* Ta₆CP₅ (space group Amm2, orthorhombic): DFT (PBEsol) volume 16.5 Å³ per atom
* cesium lithium yttrium iodide (Cs₂LiYI₆) (space group Fm3̄m, cubic), -1% uniaxial strain parallel to [110]: DFT (r2SCAN) volume 43.0 Å³ per atom
* intermetallic Ni₃Sn (space group I4/mmm, tetragonal): hybrid DFT (HSE06) volume 12.5 Å³ per atom [measured: Ni3Sn (Fm-3m): volume 13.37 Å³/atom (diffraction)]
* Ga₃AlPSb₃ (space group R3m, rhombohedral), (0001) in-plane biaxial strain of +0.5%: DFT (PBEsol) volume 26.8 Å³ per atom
* La8P4Se2S (space group C2/m), -1.6% uniaxial strain along [010]: MACE-MPA-0 (machine-learned potential) volume 28.7 Å³ per atom
* C26H34N4 (space group P-1), at 3 GPa: PET-OMat-S+D3(BJ) (machine-learned potential) volume 6.9 Å³ per atom [measured: C26H34N4 (P-1) at ambient pressure: volume 8.30 Å³/atom (173 K, diffraction)]
* cobalt platinum germanide (Co₆PtGe₄) (space group P3m1, trigonal), (0001) in-plane biaxial strain of +3%: hybrid DFT (HSE06) (remark: doubtful: this method may have relaxed the cell to another structure than the given one) volume 14.2 Å³ per atom
* calcium copper oxide (CaCu₂O₃) (space group Pmmn, orthorhombic), (001) in-plane biaxial strain of +0.5%: r²SCAN+D3(BJ)-ATM volume 12.0 Å³ per atom
* CoNi₃SiGe (space group P3m1, trigonal), external pressure of 9 GPa: DFT (LDA) volume 10.2 Å³ per atom
* chalcopyrite ZnSiP₂ (space group I4̄2d, tetragonal), (001) in-plane biaxial strain of -1.6%: PET-OMat-S+D3(BJ) (machine-learned potential) volume 18.3 Å³ per atom
* antiperovskite Sc₃InN (space group Pm3̄m, cubic), external pressure of 6 GPa: WC volume 16.4 Å³ per atom [measured: Sc3InN (Pm-3m) at ambient pressure: volume 17.60 Å³/atom (diffraction)]
* cubic CaNbO₃: DFT (r2SCAN) volume 12.8 Å³ per atom